Compound & Symmetry & System & Theory & Remark & Result & measured \\
\hline
trigonal TiHfAsSb & #156 & P3m1 ordering, 12% unlike pairs & r2SCAN+rVV10 & - & density of states within about 0.4 eV of the Fermi energy 0.548 states/eV per atom & - \\
Mg2Sc3GaO8 & R-3m & - & r2SCAN & - & E$_{form}$ -3.28 eV per atom & - \\
trigonal CV$_{2}$ & #164 & +1% equibiaxial strain in (11$\bar{2}$0) & GFN1-xTB (tight binding) & - & V/N 11.0 A^3/atom & unstrained CV2 (Pbcn): volume 10.99 Å³/atom (diffraction) \\
cubic CdSb$_{2}$ & #205 & - & PET-MAD-S 1.6 (machine-learned potential) & - & bulk modulus B$_{0}$ 42 GPa & - \\
cubic CuAgF$_{3}$ & #221 & - & LDA (VWN) & - & density of states within about 0.2 eV of the Fermi energy 0.325 states/eV per atom & - \\
rhombohedral Sn$_{6}$GeSi$_{3}$ & #160 & - & MS0 & doubtful: the k-mesh, or the interpolation on it, may be too coarse & density of states within about 0.2 eV of the Fermi energy 0.084 states/eV per atom & - \\
orthorhombic SiN & #58 & P = 8 GPa & HSEsol & - & computed lowest direct band-gap energy E$_{dir}$ 3.041 eV & - \\
triclinic AlGaSTeSe & #1 & - & HSE06 & - & unit cell dimension a 6.922 Å; lattice constant b 6.852 Å; cell length c 6.907 Å; volumetric mass density 4.119 g cm⁻³; average nearest-neighbor distance ⟨d$_{NN}$⟩ 2.337 Å & - \\
Au3Cu & Pm-3m & +2% biaxial strain in the (111) plane & HSE06 & - & computed bandgap 0.00 eV & unstrained Au3Cu (ordered L1_2, Pm-3m): band gap 0 eV (metallic, no gap) \\
trigonal Cr$_{3}$Ta$_{2}$C$_{2}$N$_{3}$ & #156 & -0.75% equibiaxial strain in (0001) & r2SCAN & - & density of states within about 0.2 eV of the Fermi energy 0.232 states/eV per atom; ΔE vs. the undeformed cell 2.589 meV per atom; mean biaxial stress (tension positive) -5.697 GPa & - \\
orthorhombic Ag$_{2}$Ba & #65 & - & HISS & - & computed bandgap 0.00 eV & - \\
LuTaN2O & P4mm & at 10 GPa & MACE-MPA-0 (machine-learned potential) & - & bulk modulus B$_{0}$ 144 GPa & - \\
WCo3 & P-6m2 & - & HSE06 & doubtful: it relaxed to a cell whose proportions differ from the given one's by over 8% & density of states within about 0.2 eV of the Fermi energy 0.454 states/eV per atom; spin polarisation near the Fermi level -12.43 %; maximum site-projected spin moment 2.264 μ_B & - \\
trigonal SnCr$_{6}$Si & #143 & - & PBEsol & - & V/N 12.2 A^3/atom & - \\
tetragonal Rh$_{2}$RuHf$_{3}$ & #123 & - & MACE-MPA-0 (machine-learned potential) & - & Voigt–Reuss–Hill shear modulus 48.06 GPa; Young's modulus (Voigt–Reuss–Hill average) 131.7 GPa; elastic modulus C$_{11}$ 230.3 GPa; elastic modulus C$_{12}$ 141.7 GPa; elastic modulus C$_{13}$ 144.4 GPa; elastic modulus C$_{33}$ 203.3 GPa & - \\
TaHfS2Se2 & - & nanosheet, both in-plane lattice constants changed by +2.4% & LDA & - & density of states within about 0.2 eV of the Fermi energy 0.361 states/eV per atom; ΔE vs. the undeformed cell 12.66 meV per atom; mean normal membrane stress (tension positive) 2.306 N/m & - \\
K4CuBr5 & R3m & - & PET-MAD-S 1.6 (machine-learned potential) & - & V/N 42.3 A^3/atom & - \\
beta-TeO2 & Pbca & +0.8% uniaxial strain along [001] & r2SCAN+D3(BJ) & - & harmonic average of the effective mass of holes over crystal directions 0.867 mₑ & - \\
CuZnS2 & P3m1 & - & PBEsol & - & reflectivity R(λ = 589 nm) 4.163 %; RI at 589 nm 1.281; 589 nm extinction coefficient 0.379; RI at 193 nm 2.408; 193 nm extinction coefficient 1.793 & - \\
tetragonal NiRu$_{2}$W$_{3}$ & #123 & - & HSE03 & - & density of states within about 0.2 eV of the Fermi energy 0.676 states/eV per atom; Voigt–Reuss–Hill shear modulus 130.8 GPa; Young's modulus (Voigt–Reuss–Hill average) 343.9 GPa; elastic modulus C$_{11}$ 559.1 GPa; elastic modulus C$_{12}$ 133.1 GPa; elastic modulus C$_{13}$ 246.9 GPa & - \\
monoclinic HfAlLaO$_{5}$ & #15 & - & LAK & - & electron effective mass 0.66 mₑ & - \\
kesterite Cu2ZnSnSe4 & I-4 & +0.75% biaxial strain in the (110) plane & LDA & - & computed bandgap 0.00 eV & unstrained Cu2ZnSnSe4 (I-4): band gap 0.96 eV (300 K, direct, optical absorption) \\
tetragonal FeHfBC & #129 & - & MACE-MPA-0 (machine-learned potential) & not the ground state & V/N 10.5 A^3/atom & - \\
C30H12O4 & P-1 & at 8 GPa & r2SCAN+rVV10 & - & harmonic average of the effective mass of holes over crystal directions 0.886 mₑ & - \\